rock-salt TiN (Fm-3m) was studied in PBE, where its V/N equals 9.7 Å3/atom. In the lab, it shows a volume of 9.49 Å³/atom (diffraction).
BN (F-43m) (at 4 GPa) was studied in PBEsol, where its V/N equals 5.8 Å3/atom. Experiment gives BN (F-43m) at ambient pressure a volume of 5.91 Å³/atom (diffraction).
alpha-GaF3 was studied in PET-OMAD-S (machine-learned potential), where its incompressibility equals 36 GPa. Experimentally, it has a bulk modulus of 28 GPa (powder, angle-dispersive X-ray diffraction up to 10 GPa).
KAgF4 (I4/mcm) was studied in LDA, where its V/N equals 14.9 Å3/atom. In experiments on KAgF4 (I4/mcm), the volume is 16.46 Å³/atom (diffraction).
Within PBEsol, ilmenite-type MgTiO3 (at 7.5 GPa) (remark: without LO-TO splitting) is found to have a highest-frequency Γ mode without LO–TO splitting of 730 1/cm. In experiments on MgTiO3 (R-3) at ambient pressure, the highest zone-centre phonon is 714 cm⁻¹ (powder, 293 K, Raman spectroscopy).
Within PET-OMAD-S (machine-learned potential), Mg8SiGe3 (Pm-3m) is found to have a formation energy of -0.26 eV atom⁻¹.
ordered Al0.5In0.5N (R-3m) was studied in PBEsol on HSE06 bands + spin-orbit coupling, where its directionally averaged electron mobility at 300 K equals 1082 cm² V⁻¹ s⁻¹, its 300 K electron mobility parallel to the basal plane equals 1027 cm² V⁻¹ s⁻¹, its 300 K electron mobility along the crystallographic c-axis equals 1193 cm² V⁻¹ s⁻¹, its hole mobility at 300 K averaged over x, y and z equals 74.34 cm² V⁻¹ s⁻¹, its μh in the basal plane at 300 K equals 52.51 cm² V⁻¹ s⁻¹ and its hole drift mobility μp (∥ c, T = 300 K) equals 118.0 cm² V⁻¹ s⁻¹.
ZrPtGe (F-43m) (-3% uniaxial strain along [110]) was studied in SevenNet-l3i5 (machine-learned potential) (remark: without LO-TO splitting), where its highest-frequency Γ mode without LO–TO splitting equals 192 1/cm.
HfWC2 (P-3m1) was studied in PBEsol, where its V/N equals 11.6 Å3/atom.
Ag (Fm-3m) (-1.5% biaxial strain in the (001) plane) was studied in r2SCAN, where its calculated bandgap energy equals 0.00 eV. In experiments on unstrained Ag (Fm-3m), the band gap is 0 eV (a metal, no gap).
Within LDA, γ-TiAl (P4/mmm) (+3% biaxial strain in the (001) plane) is found to have a calculated bandgap energy of 0.00 eV. In the lab, unstrained TiAl (phase not stated) shows a band gap of 0 eV (metallic, no gap).
AlB2N3 (I-4m2) (+1.6% biaxial strain in the (001) plane, other dimensions held) was studied in PBEsol, where its effective mass of electrons equals 0.39 m0.
Within PBEsol+D3(BJ), δ-AuSn (P63/mmc) (at 6 GPa) is found to have an electronic density of states near the Fermi level (within about 0.2 eV) of 0.310 states/eV per atom and an average vF of 11.60 10⁵ m/s.
CuPt (P-6m2) was studied in PBE, where its electronic density of states near the Fermi level (within about 0.2 eV) equals 0.442 states/eV per atom and its average vF equals 7.280 10⁵ m/s.
Within optB88-vdW, NiAs-type PtSn (P63/mmc) (at 4 GPa) (remark: without LO-TO splitting) is found to have a highest-frequency Γ mode without LO–TO splitting of 181 1/cm.
B2 CuSc was studied in optB88-vdW, where its V/N equals 17.1 Å3/atom. Measurements on it find a volume of 17.26 Å³/atom (diffraction).
half-Heusler HfPtGe (+0.8% uniaxial strain along [001]) was studied in r2SCAN, where its harmonic average of the effective mass of holes over crystal directions equals 0.305 m0, its total energy per atom referenced to zero strain equals 0.501 meV atom⁻¹ and its uniaxial stress (tension positive) equals 1.050 GPa.
Within PET-OMat-S (machine-learned potential), KAlGe (P4/nmm) is found to have a V/N of 26.2 Å3/atom.
Within PBE, HfZrCN (P3m1) is found to have an electronic density of states near the Fermi level (within about 0.2 eV) of 0.313 states/eV per atom and an average vF of 5.174 10⁵ m/s.
D019 Ni3Sn was studied in PBE, where its V/N equals 13.3 Å3/atom. When it is measured, the volume is 12.89 Å³/atom (diffraction).
defect chalcopyrite ZnGa2Se4 (I-4) was studied in PBEsol, where its harmonic average of the effective mass of holes over crystal directions equals 0.264 m0, its Voigt–Reuss–Hill shear modulus equals 26.30 GPa, its Hill-averaged Young's modulus equals 65.50 GPa, its elastic constant C11 equals 63.50 GPa and its elastic constant C12 equals 30.03 GPa.
wurtzite ZnSe was studied in Stillinger-Weber (force field), where its V/N equals 22.8 Å3/atom. Measurements on ZnSe (P63mc) find a volume of 22.39 Å³/atom (diffraction).
Within PBE, MgZn2Te3 (I-4m2) is found to have a formation energy of -0.59 eV atom⁻¹.
Within EAM (force field), omega-phase Ti is found to have a V/N of 18.1 Å3/atom. In experiments on Ti (P63/mmc), the volume is 17.66 Å³/atom (diffraction).
Within PET-OMAD-S (machine-learned potential), RuIrNiAl3 (P4mm) is found to have a V/N of 12.8 Å3/atom.
Within PBEsol, RuRh (P-3m1) is found to have an elastic constant C13 of 186.6 GPa, an elastic constant C33 of 599.3 GPa, an elastic constant C44 of 111.9 GPa, a Voigt-Reuss-Hill Poisson ratio ν_VRH of 0.292, a speed of sound (longitudinal, polycrystalline) of 6.447 km/s and a S-wave velocity of the polycrystalline material of 3.496 km/s.
zinc-blende GaP (-0.75% biaxial strain in the (001) plane) was studied in PBEsol0, where its calculated bandgap energy equals 2.79 eV. Measurements on unstrained GaP (zincblende, F-43m) find a band gap of 2.25 eV (300 K).
Within PBEsol, rock-salt RbBr (Fm-3m) is found to have a Voigt–Reuss–Hill shear modulus of 6.94 GPa, a Hill-averaged Young's modulus of 17.86 GPa, an elastic constant C11 of 33.44 GPa, an elastic constant C12 of 4.13 GPa and an elastic constant C44 of 3.99 GPa. Measurements on RbBr (Fm-3m) find a shear modulus of 6.5 GPa (298 K, Hill average of single-crystal elastic constants, ultrasonic), a Young's modulus of 17 GPa (polycrystal, 298 K), a C11 of 31.57 GPa (NaCl structure, single crystal, 298 K, adiabatic, ultrasonic), a C12 of 4.74 GPa (NaCl structure, single crystal, 4.2 K, adiabatic) and a C44 of 3.85 GPa (rock salt, single crystal).
Within PBEsol, BeZnSeTe (R3m) (+1% uniaxial strain along [0001]) is found to have a length of lattice vector a of 3.965 Å, a c of 19.61 Å, a calculated density of 5.241 g/cm3, an average nearest-neighbour interatomic distance of 2.330 Å, a distance from zinc to the closest atom in its first coordination shell of 2.445 Å and a distance from zinc to the furthest atom in its first coordination sphere of 2.631 Å.
Within WC, Nb2VB6 (R-3m) is found to have an electronic density of states near the Fermi level (within about 0.4 eV) of 0.410 states/eV per atom.
Within WC, PtCu2Al (Fm-3m) (on the lattice of ZrCu2Al) is found to have an electronic density of states near the Fermi level (within about 0.2 eV) of 0.354 states/eV per atom and an average vF of 9.669 10⁵ m/s.
TaHfN (P4/nmm) was studied in r2SCAN, where its electronic density of states near the Fermi level (within about 0.2 eV) equals 0.415 states/eV per atom.